Calculated properties

| compound | symmetry | functional | remark | result | experiment |
|---|---|---|---|---|---|
| barium silver cobalt nitride (Ba2AgCoN2) | Pmmm, #47 | Boltzmann equation in r2SCAN | without scattering by electrons or spins | ratio of the best direction's lattice thermal conductivity to the worst's at 300 K by the Boltzmann equation in r2SCAN 6.30; lattice thermal conductivity in its worst direction at 300 K by the Boltzmann equation in r2SCAN 2.13 W/(m K); mean lattice thermal conductivity at 300 K by the Boltzmann equation in r2SCAN 6.73 W/(m K) | - |
| HgSiSb2 | I-42d, #122 | Boltzmann equation in r2SCAN+rVV10 | without scattering by electrons | ratio of the best direction's lattice thermal conductivity to the worst's at 300 K by the Boltzmann equation in r2SCAN 1.16; lattice thermal conductivity in its worst direction at 300 K by the Boltzmann equation in r2SCAN 1.22 W/(m K); mean lattice thermal conductivity at 300 K by the Boltzmann equation in r2SCAN 1.35 W/(m K) | - |
| gallium aluminum phosphide (GaAl2P3) | Cc, #9 | Boltzmann equation in r2SCAN | - | ratio of the best direction's lattice thermal conductivity to the worst's at 300 K by the Boltzmann equation in r2SCAN 1.13; lattice thermal conductivity in its worst direction at 300 K by the Boltzmann equation in r2SCAN 35.44 W/(m K); mean width of the phonons, as a share of their frequency, at 300 K by the Boltzmann equation in r2SCAN 0.40 %; mean lattice thermal conductivity in r2SCAN at 300 K 37.9 W/(m K) | - |
| magnesium zinc selenide (MgZn2Se3) | Cc, #9 | Boltzmann equation in r2SCAN | - | ratio of the best direction's lattice thermal conductivity to the worst's at 300 K by the Boltzmann equation in r2SCAN 1.15; lattice thermal conductivity in its worst direction at 300 K by the Boltzmann equation in r2SCAN 10.69 W/(m K); mean width of the phonons, as a share of their frequency, at 300 K by the Boltzmann equation in r2SCAN 0.86 %; mean lattice thermal conductivity at 300 K by the Boltzmann equation in r2SCAN 11.45 W/(m K) | MgZn2Se3 (alloy, P63mc): thermal conductivity = 2.287 W/(m K) (295 K, photopyroelectric calorimetry) |
| Gd5Y3O12 | I212121 | Boltzmann equation in r2SCAN | without scattering by spins | ratio of the best direction's lattice thermal conductivity to the worst's at 300 K by the Boltzmann equation in r2SCAN 1.04; lattice thermal conductivity in its worst direction at 300 K by the Boltzmann equation in r2SCAN 9.54 W/(m K); mean lattice thermal conductivity in r2SCAN at 300 K 9.8 W/(m K) | - |
| Cu3SbTe4 | I-42m, #121 | Boltzmann equation in r2SCAN | without scattering by electrons; metallic, and in good metals electrons carry most of the heat; the lattice part leaves out scattering by electrons, so may be too high | ratio of the best direction's lattice thermal conductivity to the worst's at 300 K by the Boltzmann equation in r2SCAN 1.24; lattice thermal conductivity in its worst direction at 300 K by the Boltzmann equation in r2SCAN 5.13 W/(m K); mean lattice thermal conductivity in r2SCAN at 300 K 5.93 W/(m K) | Cu3SbTe4 (phase not stated): thermal conductivity = 5 W/(m K) (300 K) |
| 1T-platinum diselenide | P-3m1, #164 | Boltzmann equation in r2SCAN+rVV10 | without scattering by electrons | ratio of the best direction's lattice thermal conductivity to the worst's at 300 K by the Boltzmann equation in r2SCAN 17.92; lattice thermal conductivity in its worst direction at 300 K by the Boltzmann equation in r2SCAN 3.02 W/(m K); mean lattice thermal conductivity in r2SCAN with dispersion forces at 300 K 37.06 W/(m K) | thermal conductivity = 38.9 W/(m K) (in the basal plane, 42 nm thick flake, from Eg mode, optothermal Raman) |
| MgZn4Se5 | P3m1 | Boltzmann equation in r2SCAN | - | ratio of the best direction's lattice thermal conductivity to the worst's at 300 K by the Boltzmann equation in r2SCAN 1.55; lattice thermal conductivity in its worst direction at 300 K by the Boltzmann equation in r2SCAN 8.79 W/(m K); mean width of the phonons, as a share of their frequency, at 300 K by the Boltzmann equation in r2SCAN 0.80 %; mean lattice thermal conductivity at 300 K by the Boltzmann equation in r2SCAN 12.01 W/(m K); mean lattice thermal conductivity in r2SCAN at 300 K in grains of 20 nm 3.17 W/(m K) | - |
| Cu3AlSe4 | I-42m | Boltzmann equation in r2SCAN | without scattering by electrons; metallic, and in good metals electrons carry most of the heat; the lattice part leaves out scattering by electrons, so may be too high | ratio of the best direction's lattice thermal conductivity to the worst's at 300 K by the Boltzmann equation in r2SCAN 1.01; lattice thermal conductivity in its worst direction at 300 K by the Boltzmann equation in r2SCAN 10.66 W/(m K); mean lattice thermal conductivity in r2SCAN at 300 K 10.7 W/(m K) | - |
| silver mercury indium telluride (Ag3Hg2In3Te8) | P-4, #81 | Boltzmann equation in r2SCAN+rVV10 | - | ratio of the best direction's lattice thermal conductivity to the worst's at 300 K by the Boltzmann equation in r2SCAN 1.24; lattice thermal conductivity in its worst direction at 300 K by the Boltzmann equation in r2SCAN 0.60 W/(m K); mean width of the phonons, as a share of their frequency, in r2SCAN with dispersion forces at 300 K 5.5 %; mean lattice thermal conductivity at 300 K by the Boltzmann equation in r2SCAN 0.69 W/(m K) | - |
| BiSb2Te3 | P-3m1, #164 | Boltzmann equation in r2SCAN+rVV10 | without scattering by electrons; metallic, and in good metals electrons carry most of the heat; the lattice part leaves out scattering by electrons, so may be too high | ratio of the best direction's lattice thermal conductivity to the worst's at 300 K by the Boltzmann equation in r2SCAN 4.63; lattice thermal conductivity in r2SCAN with dispersion forces at 300 K in the worst direction 0.414 W/(m K); mean lattice thermal conductivity at 300 K by the Boltzmann equation in r2SCAN 1.42 W/(m K) | - |
| YCr(BO3)2 | R-3, #148 | Boltzmann equation in r2SCAN | without scattering by spins | ratio of the best direction's lattice thermal conductivity to the worst's at 300 K by the Boltzmann equation in r2SCAN 1.22; lattice thermal conductivity in its worst direction at 300 K by the Boltzmann equation in r2SCAN 10.79 W/(m K); mean lattice thermal conductivity in r2SCAN at 300 K 12.36 W/(m K) | - |
| Eu2AsI | R-3m, #166 | Boltzmann equation in r2SCAN | without scattering by electrons or spins | ratio of the best direction's lattice thermal conductivity to the worst's at 300 K by the Boltzmann equation in r2SCAN 1.96; lattice thermal conductivity in its worst direction at 300 K by the Boltzmann equation in r2SCAN 1.94 W/(m K); mean lattice thermal conductivity at 300 K by the Boltzmann equation in r2SCAN 3.18 W/(m K) | - |
| manganese aluminum chromium sulfide (Mn2AlCr3S8) | R-3m, #166 | Boltzmann equation in r2SCAN | without scattering by spins | ratio of the best direction's lattice thermal conductivity to the worst's at 300 K by the Boltzmann equation in r2SCAN 1.10; lattice thermal conductivity in its worst direction at 300 K by the Boltzmann equation in r2SCAN 15.43 W/(m K); mean lattice thermal conductivity in r2SCAN at 300 K 16.45 W/(m K) | - |
| β-lithium metatitanate | C2/c, #15 | Boltzmann equation in r2SCAN | - | ratio of the best direction's lattice thermal conductivity to the worst's at 300 K by the Boltzmann equation in r2SCAN 1.51; lattice thermal conductivity in its worst direction at 300 K by the Boltzmann equation in r2SCAN 2.30 W/(m K); mean width of the phonons, as a share of their frequency, at 300 K by the Boltzmann equation in r2SCAN 7.18 %; mean lattice thermal conductivity in r2SCAN at 300 K 2.98 W/(m K) | thermal conductivity = 3 W/(m K) (polycrystal, 300 K, laser flash diffusivity and heat capacity) |
| Ba2GeSe | Cmcm, #63 | Boltzmann equation in r2SCAN+rVV10 | without scattering by electrons; metallic, and in good metals electrons carry most of the heat; the lattice part leaves out scattering by electrons, so may be too high | ratio of the best direction's lattice thermal conductivity to the worst's at 300 K by the Boltzmann equation in r2SCAN 3.19; lattice thermal conductivity in its worst direction at 300 K by the Boltzmann equation in r2SCAN 1.44 W/(m K); mean lattice thermal conductivity in r2SCAN with dispersion forces at 300 K 3.5 W/(m K) | - |
| antifluorite K2O | Fm-3m | Boltzmann equation in r2SCAN | - | ratio of the best direction's lattice thermal conductivity to the worst's at 300 K by the Boltzmann equation in r2SCAN 1.00; lattice thermal conductivity in its worst direction at 300 K by the Boltzmann equation in r2SCAN 3.88 W/(m K); mean width of the phonons, as a share of their frequency, in r2SCAN at 300 K 7.4 %; mean lattice thermal conductivity at 300 K by the Boltzmann equation in r2SCAN 3.88 W/(m K) | - |
| CaFeOSe | Pnma, #62 | Boltzmann equation in r2SCAN | without scattering by spins | ratio of the best direction's lattice thermal conductivity to the worst's at 300 K by the Boltzmann equation in r2SCAN 1.41; lattice thermal conductivity in its worst direction at 300 K by the Boltzmann equation in r2SCAN 4.00 W/(m K); mean lattice thermal conductivity in r2SCAN at 300 K 4.9 W/(m K) | - |
| radium manganese sulfide (Ra2MnS3) | Pnma, #62 | Boltzmann equation in r2SCAN+rVV10 | without scattering by spins | ratio of the best direction's lattice thermal conductivity to the worst's at 300 K by the Boltzmann equation in r2SCAN 1.57; lattice thermal conductivity in its worst direction at 300 K by the Boltzmann equation in r2SCAN 1.88 W/(m K); mean lattice thermal conductivity in r2SCAN with dispersion forces at 300 K 2.28 W/(m K) | - |
| Cu2HgGeTe3S | Cm, #8 | Boltzmann equation in r2SCAN+rVV10 | without scattering by electrons | ratio of the best direction's lattice thermal conductivity to the worst's at 300 K by the Boltzmann equation in r2SCAN 1.23; lattice thermal conductivity in its worst direction at 300 K by the Boltzmann equation in r2SCAN 1.56 W/(m K); mean lattice thermal conductivity at 300 K by the Boltzmann equation in r2SCAN 1.79 W/(m K) | - |
| monoclinic gadolinia | - | Boltzmann equation in r2SCAN | without scattering by spins | ratio of the best direction's lattice thermal conductivity to the worst's at 300 K by the Boltzmann equation in r2SCAN 1.32; lattice thermal conductivity in r2SCAN at 300 K in the worst direction 2.43 W/(m K); mean lattice thermal conductivity at 300 K by the Boltzmann equation in r2SCAN 2.89 W/(m K) | Gd2O3 (Ia-3): thermal conductivity = 0.1 W/(cm K) |
| ordered In0.5Al0.5N | Pmc2_1, #26 | Boltzmann equation in r2SCAN | - | ratio of the best direction's lattice thermal conductivity to the worst's at 300 K by the Boltzmann equation in r2SCAN 1.56; lattice thermal conductivity in its worst direction at 300 K by the Boltzmann equation in r2SCAN 62.57 W/(m K); mean width of the phonons, as a share of their frequency, in r2SCAN at 300 K 0.4 %; mean lattice thermal conductivity at 300 K by the Boltzmann equation in r2SCAN 75.29 W/(m K) | - |
| Mg4CdSe5 | P3m1 | Boltzmann equation in r2SCAN | - | ratio of the best direction's lattice thermal conductivity to the worst's at 300 K by the Boltzmann equation in r2SCAN 2.62; lattice thermal conductivity in its worst direction at 300 K by the Boltzmann equation in r2SCAN 4.17 W/(m K); mean width of the phonons, as a share of their frequency, at 300 K by the Boltzmann equation in r2SCAN 1.08 %; mean lattice thermal conductivity at 300 K by the Boltzmann equation in r2SCAN 8.68 W/(m K) | - |
| SrMn4O8 | C2/m | Boltzmann equation in r2SCAN | without scattering by spins | ratio of the best direction's lattice thermal conductivity to the worst's at 300 K by the Boltzmann equation in r2SCAN 3.09; lattice thermal conductivity in r2SCAN at 300 K in the worst direction 4.89 W/(m K); mean lattice thermal conductivity at 300 K by the Boltzmann equation in r2SCAN 9.43 W/(m K) | - |
| La3Ge2Cl | Immm | Boltzmann equation in r2SCAN | without scattering by electrons; metallic, and in good metals electrons carry most of the heat; the lattice part leaves out scattering by electrons, so may be too high | ratio of the best direction's lattice thermal conductivity to the worst's at 300 K by the Boltzmann equation in r2SCAN 2.02; lattice thermal conductivity in its worst direction at 300 K by the Boltzmann equation in r2SCAN 3.98 W/(m K); mean lattice thermal conductivity in r2SCAN at 300 K 6.24 W/(m K) | - |